Computed values

PBE gives trigonal TiTaW2N4 (P3m1) a lattice constant a of 3.078 Å, a lattice constant c of 12.02 Å, a density of 10.99 g/cm³, a mean distance to the nearest neighbour of 1.962 Å, a shortest distance from Ta to its first shell of neighbours of 1.993 Å and a longest distance from Ta to its first shell of neighbours of 2.110 Å.
In experiments on CoF3 (R-3c), a = 5.035, c = 13.219 Å (diffraction). PBE predicts that rhombohedral CoF3 (R-3c) (remark: doubtful) has a lattice constant a of 5.023 Å, a lattice constant c of 13.02 Å, a mean distance to the nearest neighbour of 1.893 Å, a shortest distance from Co to its first shell of neighbours of 1.893 Å and a longest distance from Co to its first shell of neighbours of 1.893 Å.
LDA gives a nanosheet of InGaSSe a lattice constant a of 3.733 Å, a mean distance to the nearest neighbour of 2.473 Å, a height between the outermost atoms of 4.972 Å, a shortest distance from In to its first shell of neighbours of 2.566 Å and a longest distance from In to its first shell of neighbours of 2.568 Å.
PBE predicts that orthorhombic W2Co2CuAl3 (Pmmm) (at 4 GPa) has a lattice constant a of 3.618 Å, a lattice constant b of 3.974 Å, a lattice constant c of 7.336 Å, a density of 9.920 g/cm³, a mean distance to the nearest neighbour of 2.557 Å and a shortest distance from W to its first shell of neighbours of 2.551 Å.
PBE+D3(BJ) predicts that trigonal WMoSe3Te (P3m1) (+1% biaxial strain in the (0001) plane) has a lattice constant a of 3.361 Å, a lattice constant c of 25.86 Å, a density of 8.460 g/cm³, a mean distance to the nearest neighbour of 2.570 Å, a shortest distance from Te to its first shell of neighbours of 2.699 Å and a longest distance from Te to its first shell of neighbours of 2.708 Å.
As measured, Ag2PdP2O7 (C2/c) has a = 15.739, b = 5.718, c = 8.187 Å (single crystal, 293 K, single-crystal X-ray diffraction, on the paper's own axes). PBE gives monoclinic Ag2PdP2O7 (C2/c) (+2% biaxial strain in the (010) plane) a lattice constant a of 16.82 Å, a lattice constant b of 5.507 Å, a lattice constant c of 8.796 Å, a density of 4.714 g/cm³, a mean distance to the nearest neighbour of 1.711 Å and a shortest distance from O to its first shell of neighbours of 1.514 Å.
PBE predicts that trigonal ScGaAlN3 (P3m1) has a lattice constant a of 3.284 Å, a lattice constant c of 15.85 Å, a density of 4.122 g/cm³ and a mean distance to the nearest neighbour of 1.961 Å.
PBE predicts that tetragonal HfZr2TiO8 (I-42m) (-0.8% uniaxial strain along [001]) has a lattice constant a of 5.071 Å, a lattice constant c of 10.45 Å, a density of 6.633 g/cm³, a mean distance to the nearest neighbour of 1.990 Å, a shortest distance from Ti to its first shell of neighbours of 1.861 Å and a longest distance from Ti to its first shell of neighbours of 1.861 Å.